Calculated properties

Q: What does DFT-r2SCAN give for MgMnB4 (magnesium manganese boride) [Pbam, #55]?
A: The calculated bandgap is 0.00 eV.

Task: estimate the r2SCANh result for BaTiS3 (barium titanium sulfide) [P63cm, #185].
Answer: calculated bandgap 0.93 eV
Experimentally, it has a band gap of 0.35 eV (quasi-1D hexagonal, polarised infrared transmission).

Task: estimate the r2SCAN0 result for BeF2 [P42/nmc].
Answer: calculated bandgap 11.85 eV

Q: What does r2SCANh give for LiGaS2 (lithium gallium sulfide) [I-42d, #122]?
A: The calculated bandgap is 4.30 eV.
When LiGaS2 (Pna21) is measured, the optical gap is 4.02 eV (at 80 K, from a Tauc plot of absorption, on a single crystal).

Q: What does DFT-HSE06 give for Al2SiO5 [P42/mnm, #136]?
A: The calculated bandgap is 5.10 eV.
Measurements on Al2SiO5 (Pnma) find a band gap of 9.1 eV (single crystal, XPS valence edge plus core-level electron energy loss onset).

Task: estimate the DFT-HSE06 result for HB3O5 [P21].
Answer: calculated bandgap 9.89 eV

Task: estimate the DFT-r2SCAN result for Ga2Ge7 (gallium germanide) [P63/mmc, #194].
Answer: calculated bandgap 0.00 eV

Q: What does DFT-r2SCAN give for In8C (indium carbide) [P21/c, #14]?
A: The calculated bandgap is 0.00 eV.

Q: What does DFT-HSE06 give for MgBe2H6 (magnesium beryllium hydride) [P21/c, #14]?
A: The calculated bandgap is 5.06 eV.

Task: estimate the r2SCAN+U result for Co4Fe8V3O30P3 [C2, #5].
Answer: calculated bandgap 1.05 eV

Q: What does DFT-HSE06 give for HgBeTe2 [P42/m]?
A: The calculated bandgap is 2.09 eV.

Task: estimate the DFT-r2SCAN result for AlTi2N3 (aluminum titanium nitride) [P-3m1, #164].
Answer: calculated bandgap 0.00 eV

Q: What does r2SCAN+U give for GaV3O6 (gallium vanadium oxide) [Ia-3, #206]?
A: The calculated bandgap is 0.80 eV.

Q: What does GW (G0W0 from HSE06) give for Pt8ReO4(PO4)(SO4)6 [P-4]?
A: The calculated bandgap is 3.19 eV.

Q: What does DFT-r2SCAN give for Co16Mn8Si7B [Fm-3m, #225]?
A: The calculated bandgap is 0.00 eV.

Q: What does DD-RSH-CAM with spin-orbit coupling give for LaF3 [P63/m]?
A: The calculated bandgap is 13.52 eV.
As measured, LaF3 (P-3c1) has a band gap of 9.7 eV.

Task: estimate the DFT-HSE06 result for rock-salt BaTe [Fm-3m, #225].
Answer: calculated bandgap 2.31 eV

Task: estimate the DFT-r2SCAN result for YMnNi [Imma].
Answer: calculated bandgap 0.00 eV

Task: estimate the r2SCANh result for Na3TaS4 (sodium tantalum sulfide) [P-421c, #114].
Answer: calculated bandgap 3.19 eV

Task: estimate the DFT-HSE06 result for YMnO3 (yttrium manganese oxide) [P63cm, #185].
Answer: calculated bandgap 2.62 eV
Experiment gives it an optical gap of 1.28 eV (hexagonal, single crystal, 298 K, absorption edge).

Task: estimate the DFT-r2SCAN result for MoNi2Si2 (molybdenum nickel silicide) [Pbca, #61].
Answer: calculated bandgap 0.00 eV

Q: What does r2SCAN0 give for BPO4 [Pc, #7]?
A: The calculated bandgap is 10.46 eV.

Q: What does DFT-r2SCAN give for intermetallic Zr2Ta2Mn3 [P6/mmm, #191]?
A: The calculated bandgap is 0.00 eV.

Q: What does DFT-r2SCAN give for CaBe5P4 (calcium beryllium phosphide) [R3m, #160]?
A: The calculated bandgap is 0.16 eV.